Computed values

Formula	Space group	System	lab value	Functional	Remark	Result
Tl2GeCl3I3	R3m	-	-	PET-OMat-S (machine-learned potential)	-	formation energy -0.78 eV per atom
FeNi (10-10)	R-3m	5.0 Å film	-	DFT (LDA)	doubtful: it includes the strain energy of another functional's geometry	surface energy 3.18 J/m²
ZnMnS2	Cm	point defect V_Zn×, 32-atom cell	-	DFT-PBE	-	mean outward shift of the defect site's first shell of neighbours 0.036 Å; largest shift of a host atom 0.121 Å
SnSi3C4	P-43m	-	-	MACE-MPA-0 (machine-learned potential)	-	shear modulus (Hill average) 116.1 GPa; Young's modulus (Hill average) 285.4 GPa; highest zone-centre vibration of the computed cell 789.9 cm⁻¹; energy of mixing from SiC and SnC in the F-43m structure 85.71 meV/atom; Poisson's ratio (Hill average) 0.229; Vickers hardness (empirical estimate) 17.54 GPa
LiIn	Pm-3m	(110) surface, 18.9 Å film	-	DFT-PBEsol	-	computed band gap 0.00 eV
MgH2O2	-	point defect Cd_Mg in a sheet, 1 in 7	-	DFT-PBEsol	-	electron affinity 1.24 eV
zircon-type ZrSiO4	-	-	band gap = 6.5 eV (body-centred tetragonal, approximate)	HSE06@PBE	-	computed widest gap near the Fermi level 6.714 eV; computed gap between filled and empty levels 6.714 eV
CuSnO2	P4mm	sheet, 3 layers	-	rev-vdW-DF2	doubtful	work function 5.28 eV
ReLi2Cl6	R-3	-	-	PBE+D3(BJ)	-	formation energy -1.30 eV per atom
WGeSi	I4mm	point defect V_Si×, 27-atom cell	-	DFT-PBE	-	density of states within about 0.4 eV of the Fermi level 0.361 states/eV per atom
BiCsF6 (11-20)	R-3	8.2 Å film	-	HSE06@PBE	-	computed band gap 5.19 eV
SnSi7Ge3C5	Cm	-	-	MACE-MPA-0 (machine-learned potential)	doubtful: the cell and its end members may not have kept one structure	energy of mixing from SnSi7Ge8 and SnSi7C8 in the I-4m2 structure 355.5 meV/atom
GaAlN2	Cm	Zn substituting for Ga (site 1 of 3), 1 in 9	-	r²SCAN+SOC	doubtful: it includes the strain energy of another functional's geometry	substitution energy 2.77 eV
PbHgNi2	P-6m2	-	-	DFT (r2SCAN)	-	computed band gap 0.00 eV
SnZn2Mg2SiO8	Imm2	-	-	AM05	-	volume 10.7 Å³ per atom
NiPd (11-20)	P-6m2	8.1 Å film	-	RPBE	-	work function 4.48 eV
Mg2Cs2Br3I3	P-6m2	point defect V_Cs× (site 1 of 2), 30-atom cell, from the pure elements	-	MACE-MPA-0 (machine-learned potential)	-	formation energy 3.03 eV
NiFeSi2 (001)	P21	13.4 Å film	-	DFT-PBE	doubtful	mean distance to the nearest neighbour 2.293 Å; distance between the film's outermost nuclei 12.58 Å; shortest distance between two atoms 2.236 Å
GaP (110)	-	15.4 Å film	surface energy = 1.9 J/m² (zinc-blende, (110) face)	PBE+D3	doubtful: it includes the strain energy of another functional's geometry	surface energy 0.97 J/m²
Sn2Li7	Cmmm	-	-	DFT-PBEsol	-	density of states within about 0.4 eV of the Fermi level 0.164 states/eV per atom
SnVSe4	P2/m	2D sheet, 2 layers	-	r²SCAN+D3(BJ)	-	density of states within about 0.2 eV of the Fermi level 0.397 states/eV per atom; spin polarisation near the Fermi level 58.60 %; largest spin moment on one atom 1.402 μB
AlGaTe2	-	sheet	-	SCAN	-	electron affinity 3.57 eV
2H-WSSe	P63mc	2D sheet, 2 layers	WSSe (alloy, P63/mmc): optical gap = 1.77 eV (1 layer, micro-photoluminescence peak)	r²SCAN+D3(BJ)	-	computed smallest direct gap 1.217 eV
Ga2TaScAs2 (110)	F222	6.6 Å film	-	PBE+rVV10L	doubtful: it includes the strain energy of another functional's geometry	surface energy 1.27 J/m²
NbZrTa2HfC5 (010)	Imm2	4.5 Å film	-	DFT-PBEsol	-	surface energy 2.00 J/m²
MoWO4	Cm	-	-	DFT (r2SCAN)	doubtful: it includes the strain energy of another functional's geometry	formation energy -2.06 eV per atom
Bi3Na (0001)	P63/mmc	11.2 Å film	-	AM05	-	work function 3.47 eV
15R-SiC	R3m	point defect B_C (site 2 of 5), 1 in 20	-	DFT-PBEsol	-	substitution energy 2.08 eV
TiTaSi4	F222	(110) surface, 6.3 Å film	-	DFT-PBEsol	-	work function 4.05 eV
Zr4C3N	Pm-3m	-	-	DFT-PBE	-	volume 12.8 Å³ per atom
LiPN2 (110)	I-42d	9.7 Å film	-	HSE06@PBE	-	computed smallest direct gap 4.579 eV
Cd2RbCsBr6	Fm-3m	-	-	DFT (LDA)	doubtful: it includes the strain energy of another functional's geometry	formation energy -1.47 eV per atom